First-principles data

Compound, Space group, Functional, Volume [Å³ per atom], measured
tetragonal CdZr₃, I4/mmm, GGA-PBEsol, 21.3, -
triclinic Al₅In₃Be₄S₁₆, P1, r2SCAN meta-GGA, 20.7, -
monoclinic GaLuLa₂O₆, P2₁/c, GGA-PBE, 13.6, -
cubic MnHgCs₂Cl₆, Fm-3m, r2SCAN+U, 28.5, -
orthorhombic LiRb₂AsO₄, Cmc2₁, r2SCAN meta-GGA, 16.7, volume 16.88 Å³/atom (diffraction)
monoclinic Mg₂O₃H₃Br, P2₁/m, GGA-PBE, 12.7, -
trigonal Bi₂EuSrLi₂, P-3m1, r2SCAN meta-GGA, 28.9, -
Ba2CeTaO6, C2/m, r2SCAN+U, 16.0, -